Calculated properties

Within evGW0, spinel CdGa2O4 in Fd-3m, cubic is found to have a computed bandgap of 3.88 eV. Measurements on it find a band gap of 3.5 eV (powder, diffuse reflectance).
thortveitite-type Cd2As2O7 in C2/m was studied in an independent-particle absorption spectrum (r²SCAN, shifted to HSE06's gap) (remark: by direct transitions alone, 0.58 eV above the indirect gap), where its absorption onset (α = 1 μm⁻¹) equals 4.28 eV.
NH3OF4 in P1 was studied in the Bethe-Salpeter equation for an X-ray absorption spectrum (on r²SCAN's bands), where its N K-edge XANES first-peak cross section (BSE) equals 17.404 Mb.
Within r²SCAN+rVV10, Cs2CeI6 in Fm-3m is found to have a net magnetic moment μ of 0.00 μB/atom.
Cu1 Sn1 Zr1 in P63mc, hexagonal was studied in r²SCAN, where its r2SCAN square-wire resistivity ρ (w = 8 nm, T = 300 K) equals 29.2 uOhm cm.
Within r²SCAN, Au2 Ga2 In1 in P63/mmc, hexagonal is found to have a planar-surface α_s of 27 %, a localised surface plasmon Q factor (−ε_1/ε_2) for 250 nm light of 0.91, a reflectance at 250 nm of 53 %, a visible light transmittance of a film 10 nm thick of 12 % and a polarization contrast in reflectance at 250 nm of 15 points.
Within PBEsol, quasi-harmonic to first order, Al3 Co1 O6 in R3, rhombohedral is found to have an average linear thermal expansion coefficient at 300 K (PBEsol) of 5.6 ppm/K, a DFT-PBEsol average linear TEC in the range 300–1000 K of 7.6 ppm/K, a GGA-PBEsol mean Grüneisen coefficient at 300 K of 1.26 and an α_V B_T (300 K, PBEsol) of 3.99 MPa/K.
Co2Si-type Sr2Ge was studied in r²SCAN+rVV10, averaged at 300 K, where its ⟨m_h*⟩ equals 0.621 m_e.
Within r²SCAN, Li1 Os1 V2 in Fm-3m, cubic is found to have a net magnetic moment μ of 0.00 μB/atom.
Ba2 Ge1 Mg2 N4 in Ibam, orthorhombic was studied in r²SCAN, where its volume per atom equals 15.7 A^3/atom.
I2 Te2 Zn3 in P-4m2, tetragonal was studied in r²SCAN+D4, where its smallest energy separation to the next band among states near the valence band maximum equals 0.00 eV, its m_h* along the lightest direction equals 0.63 m_e, its hole effective mass in the heaviest direction equals 2.19 m_e, its separation ΔE between the top valence band and the next lower band at the hole band edge equals 0.00 eV, its hole effective mass averaged in the layer plane equals 0.63 m_e and its magnitude of the exchange splitting of the conduction band edge equals 0.00 eV.
Na2 Se3 in Cmc21, orthorhombic was studied in r²SCAN+rVV10, where its volume per atom equals 24.1 A^3/atom.
Within r²SCAN+rVV10, CsCuTe in P63/mmc is found to have an electron DOS mass of 0.94 m_e, a minimum directional electron effective mass of 0.44 m_e, a m*_e along the heaviest axis of 0.48 m_e, a CB to CB+1 separation ΔE at the CBM k-point of 0.55 eV, a valence-band DOS effective mass of 1.18 m_e and a m_h* along the lightest direction of 0.29 m_e.
C5 Er1 Ta4 in R-3m, rhombohedral was studied in r²SCAN, where its crystal density equals 13.43 g/cm3, its E_hull (compound itself excluded from the hull) equals -6 meV atom⁻¹ and its density of states at the Fermi level equals 0.27 per eV per atom.
Ga3 Pt1 Sr1 in Cmcm, orthorhombic was studied in r²SCAN, where its formation energy equals -0.76 eV per atom.
Ba1 Lu2 S4 in P2/m, monoclinic was studied in r²SCAN, where its volume per atom equals 27.7 A^3/atom. In the lab, Ba1 Lu2 S4 (Pnma) shows a volume of 24.44 Å³/atom (293 K, diffraction).
Be(N3)Br in P21/c was studied in r²SCAN+rVV10, where its formation energy equals -0.28 eV per atom.
B1 N1 Zn8 in P3m1, trigonal was studied in r²SCAN, where its volume per atom equals 14.5 A^3/atom.
Within r²SCAN, alpha-MoO3 in Pnma is found to have a formation energy of -2.04 eV per atom. When it is measured, the formation enthalpy is -180.3 kcal/mol (orthorhombic MoO3 type, 298 K).
Hf4ZrS3 in P-6m2 was studied in r²SCAN, where its net magnetic moment μ equals 0.00 μB/atom.
Within r²SCAN, P1 Sb1 in Fm-3m, cubic is found to have an average 700–1350 nm optical absorption per particle volume for a small spherical nanoparticle in water of 1.0 μm² per μm³ and an average 400–700 nm optical absorption per particle volume for a small spherical nanoparticle in water of 4.0 μm² per μm³.
Within r²SCAN+D4, Ag1 Li1 O6 V2 in R3, rhombohedral is found to have a formation energy of -2.14 eV per atom.
Within r²SCAN+rVV10, Ge2S3 in C2/c is found to have a crystal density of 3.66 g/cm3 and a cohesive energy of 3.72 eV per atom.
Ag1 Cl1 In2 S3 in Imm2, orthorhombic was studied in r²SCAN, where its formation energy equals -0.78 eV per atom.